First-principles data

At the HSE06 hybrid DFT level, Zr2N2Po (P21/m) shows a calculated direct gap Eg^dir of 1.12 eV and a calculated band gap with SOC of 0.47 eV. According to HSE06 hybrid DFT, ordered Cd0.5Zn0.5SnO3 (R3) has a calculated direct gap Eg^dir of 3.10 eV and a calculated band gap with SOC of 3.03 eV. According to HSE06 hybrid DFT, ScGaO3 (R-3) has a calculated direct gap Eg^dir of 6.29 eV. At the HSE06 hybrid DFT level, ZrTe3O8 (Ia-3) shows a calculated direct gap Eg^dir of 5.08 eV and a calculated band gap with SOC of 4.92 eV. According to HSE06 hybrid DFT, CdIn2ZrS6 (I41/amd) has a calculated direct gap Eg^dir of 1.77 eV. According to r²SCANh, Ba5In3HfTa3O18 (C2/m) has a calculated direct gap Eg^dir of 3.93 eV, a density ρ of 8.00 g/cm^3 and a formation energy with respect to competing phases of 32 meV/atom. According to HSE06 hybrid DFT, Pb2WO5 (C2/m) has a calculated direct gap Eg^dir of 4.29 eV and a calculated band gap with SOC of 3.88 eV. In the lab, it shows an optical gap of 3.9 eV (at an unstated temperature, by ultraviolet and visible reflectance, on a powder). In the lab, Pb2WO5 (C2/c) shows a band gap of 3.4 eV (powder, UV/Vis reflectance edge). According to HSE06 hybrid DFT, Ga3AsSe3 (Pc) has a calculated direct gap Eg^dir of 1.78 eV and a calculated band gap with SOC of 1.72 eV. Experimentally, Ga2.25As0.75Se2.25 (alloy, sphalerite, F-43m) has a band gap of 1.7 eV (conductivity and Hall vs temperature). At the HSE06 hybrid DFT level, Sc2MoN4 (Pnma) shows a calculated direct gap Eg^dir of 2.90 eV and a calculated band gap with SOC of 2.89 eV. At the HSE06 hybrid DFT level, CsBaCaH3S (I4mm) shows a calculated direct gap Eg^dir of 4.09 eV and a calculated band gap with SOC of 3.65 eV. At the HSE06 hybrid DFT level, Li3Al2SbTe2Br2 (I-4m2) shows a calculated direct gap Eg^dir of 2.23 eV. At the HSE06 hybrid DFT level, ordered CaSe0.5S0.5 (P63/mmc) shows a calculated direct gap Eg^dir of 3.90 eV and a calculated band gap with SOC of 2.93 eV.